ordered Cd₀.₂₅Zn₀.₇₅S (P3m1), under uniaxial strain of +0.8% in the [0001] direction; Stillinger-Weber (force field); E_strain 0.373 meV per atom; σ (uniaxial, tension positive) 0.702 GPa
LiWO3 (R-3c); PBEsol (remark: without LO-TO splitting); highest optical phonon frequency at Γ 834 cm^-1
wurtzite SiGe (P63mc); HSE06@PBE; calculated energy gap 0.96 eV [experiment: Si0.5Ge0.5 (alloy, amorphous): optical gap = 1.43 eV (film, hydrogenated a-Si,Ge:H, about 50 at.% Ge, magnetron sputtered, Tauc plot)]
antifluorite Cu₂Se; SevenNet-l3i5 (machine-learned potential); volume 16.3 Å^3/atom [experiment: Cu2Se (F-43m): volume = 16.60 Å³/atom (diffraction)]